PBEsol predicts that Hf3CoNi2Si3 [P3m1] (remark: doubtful) has an average DOS within approximately ±0.2 eV of the Fermi level of 0.605 states/eV per atom. LDA gives Ta3Zr3VBi2 [P-62m] an average DOS within approximately ±0.2 eV of the Fermi level of 0.980 states/eV per atom. mTASK predicts that AgHg2AlS4 [I-42m] (remark: doubtful) has a hole eff. mass (directional harmonic avg.) of 1.265 m_0. PBEsol predicts that BiGaTeO6 [P312] has a formation energy from the elements of -1.5 eV per atom. AM05 gives LiNi2As2 [I4/mmm] a computed Eg of 0.0 eV. r2SCAN gives Ga2AlAs2P [P3m1] a computed lowest direct bandgap of 1.182 eV. r2SCAN+rVV10 gives Li3Ag2Cu [Amm2] (-3% equibiaxial strain in (001), other strain components zero) a computed Eg of 0.0 eV. r2SCAN+rVV10 predicts that TaW2Re4 [I4mm] has a computed Eg of 0.0 eV. PBEsol predicts that hexagonal WSi2 (uniaxial [1-100] strain of -1.6%) has an E_strain of 4.552 meV atom⁻¹ and a uniaxial tensile stress (negative in compression) of -6.927 GPa. PBEsol predicts that Sn2Te2Se [Cmc21] has an atomic volume of 29 A^3/atom. r2SCAN+D4 predicts that C7H5NS5 [P-1] (remark: doubtful: the cells may differ in a second way, such as a distortion that only some of them made, so their differences needn't come from the stated change) has a hole eff. mass (directional harmonic avg.) of 1.776 m_0. PBEsol predicts that Lu3Si5N9O [Pbcm] has a CBM effective mass of 0.58 m_0. rVV10 gives Np2Rh2In [P4/mbm] a formation energy from the elements of -0.5 eV per atom. When VSi2 (P6422) is measured, the volume is 12.82 Å³/atom (diffraction). LDA gives C40 VSi2 an atomic volume of 12 A^3/atom. HSE06 predicts that Mg4CdZnS6 [P2/m] has a computed lowest direct bandgap of 2.760 eV and a hole eff. mass (directional harmonic avg.) of 0.772 m_0. HSE06 predicts that PbTiAs2O8 [C2/m] has an atomic volume of 14 A^3/atom. G0W0+BSE gives Ge3Si3N8 [R3] (uniaxial [0001] strain of +1.5%) a real part of the complex refractive index at 589 nm with excitonic effects of 2.183. rev-vdW-DF2 predicts that Hf3S4SeTe [P3m1] has an atomic volume of 24 A^3/atom. HSE06 gives In3Al4AsBi6 [R3m] a computed Eg of 0.0 eV. When SiO2 (quartz, P3121) is measured, the band gap is 9.3 eV (single crystal, 298 K, indirect). DD-RSH-CAM predicts that SiO2 [I4_1/amd] has a computed Eg of 11.8 eV. r2SCAN predicts that Ba2ScBiN6 [P4/mmm] has an average DOS within approximately ±0.2 eV of the Fermi level of 1.046 states/eV per atom. PET-OMAD-S (machine-learned potential) gives Ti5Mg3 [Cmmm] a minimum optical phonon frequency ω_min at the Γ point (imaginary modes negative) of 118.8 1/cm. r2SCAN0 gives Cu2HgSnS3Se [Cm] a computed Eg of 1.4 eV. r2SCAN predicts that LiSc4Ru2 [R-3m] has a bulk modulus of 91 GPa.